crystal; symmetry; system; functional; remark; bulk modulus [GPa]; expt.
NbC; P-6m2; -; PBEsol; -; 287; NbC (Fm-3m): bulk modulus 281 GPa (powder, synchrotron X-ray diffraction in a diamond anvil cell to 38 GPa)
rubidium cadmium bromide; Pm-3m; -; SevenNet-0 (machine-learned potential); -; 26; -
In1 Li2 Pb1; Fm-3m; -; PET-OMat-S (machine-learned potential); -; 29; -
N3 Ru2 Ta4; C2/m; -; MACE-MPA-0 (machine-learned potential); -; 235; -
Cd1 Mg1 O4 Zn2; P3m1; -; SevenNet-l3i5 (machine-learned potential); -; 114; -
Cu1 O8 S2 Y1; Amm2; -; MACE-MPA-0 (machine-learned potential); doubtful: it relaxed to a cell whose proportions differ from the given one's by over 8%; 37; -
Ge1 Sc3 Sn1; Pm-3m; -; PET-OMat-S (machine-learned potential); -; 63; -
wurtzite beryllium telluride; P63mc; -; r2SCAN; -; 60; BeTe (zinc blende (B3), F-43m): bulk modulus 66.8 GPa (powder, 300 K)
rutile germania; P42/mnm; at 5 GPa; PBE; -; 232; GeO2 (rutile structure, P42/mnm) at ambient pressure: bulk modulus 257.6 GPa (298 K, adiabatic)
La2RuAlO6; P4/mmm; -; MACE-MPA-0 (machine-learned potential); -; 197; -
B20 cobalt monosilicide; P213; -; PET-OMAD-S (machine-learned potential); -; 226; bulk modulus 207 GPa
GeSi3; P3m1; -; GFN1-xTB (tight binding); -; 81; -
Sn2GeS3; P-3m1; -; AM05; -; 62; -
C1 Cr2 N1 Sc6; Fm-3m; -; PET-OMat-S (machine-learned potential); -; 103; -
LiZnAlF6; P312; -; PBEsol; doubtful; 97; -
wurtzite beryllium selenide; P63mc; -; PBE; -; 75; BeSe (zinc blende (B3), F-43m): bulk modulus 92.2 GPa (powder, 300 K)
Cd1 Mn1 S2; Cm; -; PET-OMat-S (machine-learned potential); -; 56; -
As1 Ga1 In2 Sb2; P3m1; -; PBE; -; 42; -
zirconium silicon telluride; P4/nmm; -; PET-MAD-S 1.6 (machine-learned potential); doubtful: it relaxed to a cell whose proportions differ from the given one's by over 8%; 33; bulk modulus 40.9 GPa (single crystal, high-pressure single-crystal X-ray diffraction)
As1 Ga3 In1 Sb3; R3m; -; PET-OMAD-S (machine-learned potential); -; 49; -
Pd4FePt3; I4/mmm; -; PET-OMat-S (machine-learned potential); -; 164; -
ZrNb2CrN4; Cm; -; MACE-MPA-0 (machine-learned potential); -; 262; -
wurtzite cadmium telluride; -; -; PBEsol; -; 42; CdTe (zincblende, F-43m): bulk modulus 42 GPa (powder, high-pressure XRD)
Cd2 Mg3 Se2 Te3; Cm; -; SevenNet-l3i5 (machine-learned potential); -; 35; -